Simulation summary

We ran vdW-DF-cx on an ultrathin sheet of VSe2 (vanadium selenide) (P-3m1) (thickness of 2 layers) (remark: not the ground state; doubtful) and found that its work function Φ is 5.10 eV. As measured, VSe2 (P-3m1) has a work function of 5 eV (film, 1 layer, 300 K, synchrotron photoemission).

When an intermetallic Mo4Re(100) slab (C2/m) (19.1 Å thin film) is calculated with optB88-vdW, the work function Φ is 3.86 eV.

We ran DFT (r2SCAN) on the (010) face of WRuO4 (tungsten ruthenium oxide) (Cmmm) (13.7 Å thin film) and found that its work function Φ is 5.34 eV.

We ran DFT-PBEsol on the (110) surface of Pd2LiBi (Fm-3m) (9.1 Å film) and found that its work function Φ is 4.03 eV.